We ran r2SCAN on Na2LiNiH6 in Fm-3m (at 6 GPa) and found that its cell volume per atom is 7.8 Å³ per atom.

When C₁₂H₁₂O₄ in C2/m, #12 (pressurized to 3 GPa) is calculated with r²SCAN+D4, the cell volume per atom is 7.5 Å³ per atom. Measurements on C12H12O4 (C2/m) at ambient pressure find a volume of 9.20 Å³/atom (293 K, diffraction).

When TiNiPt₂AlGa in Pmm2, #25 (Pmm2 ordered phase, 100% dissimilar pairs) is calculated with MACE-MPA-0 (machine-learned potential), the cell volume per atom is 14.4 Å³ per atom.

We ran SevenNet-l3i5 (machine-learned potential) on In₂NP in P3m1, #156 and found that its cell volume per atom is 20.7 Å³ per atom.

We ran LDA on NbSnPt2S8 in P2/m (remark: doubtful: it relaxed to a cell whose proportions differ from the given one's by over 8%) and found that its cell volume per atom is 18.5 Å³ per atom.

We ran r²SCAN+rVV10 on PdS6Br2 in P-1 and found that its cell volume per atom is 23.6 Å³ per atom.

We ran PET-OMat-S (machine-learned potential) on Pd₃Bi in I4/mmm, #139 and found that its cell volume per atom is 17.8 Å³ per atom.

We ran LDA on Sc₅Ni in C2/m, #12 and found that its cell volume per atom is 19.5 Å³ per atom.

We ran r2SCAN on NaNbWO6 in P-421m (+0.5% biaxial strain in the (001) plane) and found that its cell volume per atom is 12.5 Å³ per atom.

We ran r2SCAN on MgCd4Zn3Se8 in P3m1 and found that its cell volume per atom is 26.2 Å³ per atom.

When CoAu2SnIn in P3m1 (spins alternating (10-10) planes) is calculated with PBEsol, the cell volume per atom is 18.7 Å³ per atom.

We ran r²SCAN+D3(BJ) on C₃₀H₃₂N₂O₂ in P1̄, #2 (remark: doubtful: two programs disagree under rVV10) and found that its cell volume per atom is 8.4 Å³ per atom. As measured, C30H32N2O2 (P-1) has a volume of 9.14 Å³/atom (293 K, diffraction).

When ZrCo₂Sb₂ in P3̄m1, #164 (pressurized to 3 GPa) is calculated with PET-OMAD-S (machine-learned potential), the cell volume per atom is 17.5 Å³ per atom.

When MgBe4SSe4 in R3m (+1% biaxial strain in the (10-10) plane) is calculated with PBEsol, the cell volume per atom is 18.2 Å³ per atom.

When antiperovskite Ca₃SnO in Pm3̄m, #221 (+0.75% uniaxial deformation along [111]) is calculated with HSE06, the cell volume per atom is 22.7 Å³ per atom. When unstrained Ca3SnO (Pm-3m) is measured, the volume is 22.59 Å³/atom (diffraction).

We ran PBEsol on Y₃HfO in Pm3̄m, #221 and found that its cell volume per atom is 21.5 Å³ per atom.

We ran PBEsol on Mg2SiGeO6 in P1 (remark: doubtful: it relaxed to a cell whose proportions differ from the given one's by over 8%) and found that its cell volume per atom is 10.7 Å³ per atom.

We ran SevenNet-0 (machine-learned potential) on Co3Cu2In in C2/m and found that its cell volume per atom is 12.8 Å³ per atom.

When B2 HfRu in Pm3̄m, #221 is calculated with LAK, the cell volume per atom is 17.4 Å³ per atom. As measured, it has a volume of 16.90 Å³/atom (diffraction).

When LaCu₂BiO₂Te₂ in Cmm2, #35 (ordered Cmm2 structure) is calculated with r2SCAN, the cell volume per atom is 20.0 Å³ per atom.

We ran PET-MAD-S 1.6 (machine-learned potential) on Pb₃O₄ in Pbam, #55 and found that its cell volume per atom is 17.0 Å³ per atom. When Pb3O4 (P42/mbc) is measured, the volume is 18.20 Å³/atom (293 K, diffraction).

When C₂H₉N₄O₄As in Cc, #9 (pressurized to 1 GPa) is calculated with r²SCAN+D3(BJ), the cell volume per atom is 8.6 Å³ per atom.

We ran rev-vdW-DF2 on W₂Ti₂Se₃Te₅ in P3m1, #156 and found that its cell volume per atom is 24.4 Å³ per atom.

We ran PET-MAD-S 1.6 (machine-learned potential) on Ge₄SPoTe₂ in Fmm2, #42 and found that its cell volume per atom is 27.3 Å³ per atom.